DFT results

Na2CdGe2Se6 (Cc, No. 9) by revPBE+D3 => heat of formation -0.58 eV atom⁻¹
GdPt (Pnma, No. 62) by optB88-vdW => heat of formation -1.31 eV atom⁻¹ [measured: formation enthalpy -218.6 kJ/mol, or -1.133 eV/atom (powder, direct synthesis calorimetry)]
tetragonal NaBH4 (P42/nmc, No. 137) by revPBE => heat of formation -0.29 eV atom⁻¹ [measured: NaBH4 (Fm-3m): formation enthalpy -189 kJ/mol (298 K)]
tetragonal WSi2 (I4/mmm) by MS2 => heat of formation -0.21 eV atom⁻¹ [measured: formation enthalpy -22 kcal/mol, or -0.318 eV/atom (C11 tetragonal)]
hexagonal Laves phase ZrAl2 by HSE06+D3 => heat of formation -0.65 eV atom⁻¹ [measured: formation enthalpy -162 kJ/mol (Knudsen effusion)]
orthorhombic PdSe2 by MS2 => heat of formation -0.27 eV atom⁻¹
γ-Sn3N4 by RPBE => heat of formation 0.42 eV atom⁻¹
ZnGa2O4 spinel by DFT (PBEsol) => heat of formation -1.85 eV atom⁻¹
Li2SiO3 (Cmc21) by vdW-DF2 => heat of formation -2.79 eV atom⁻¹ [measured: formation enthalpy -1648.1 kJ/mol (298 K)]
Bi4Ge3O12 (I-43d) by r2SCAN+D3 => heat of formation -1.63 eV atom⁻¹
Cs3Sb2I9 (P-3m1, No. 164) by PBE0 => heat of formation -1.00 eV atom⁻¹
Ga4SnS7 (Pc, No. 7) by r2SCAN+rVV10, corrected for spin-orbit coupling => heat of formation -0.78 eV atom⁻¹
demicheleite-(I) (BiSI) by r2SCAN0 => heat of formation -0.47 eV atom⁻¹ [measured: formation enthalpy -120 kJ/mol, or -0.42 eV per atom (at 298 K, by electromotive force measurements)]
CsDyZnTe3 (Cmcm) by vdW-DF3-opt2 => heat of formation -1.10 eV atom⁻¹
ScCl3 (R-3, No. 148) by hybrid DFT (HSE06) => heat of formation -2.33 eV atom⁻¹ [measured: formation enthalpy -930 kJ/mol (298 K, thermochemical tables)]
vacancy-ordered double perovskite Rb2TeBr6 (Fm-3m) by r2SCAN+D3 => heat of formation -1.20 eV atom⁻¹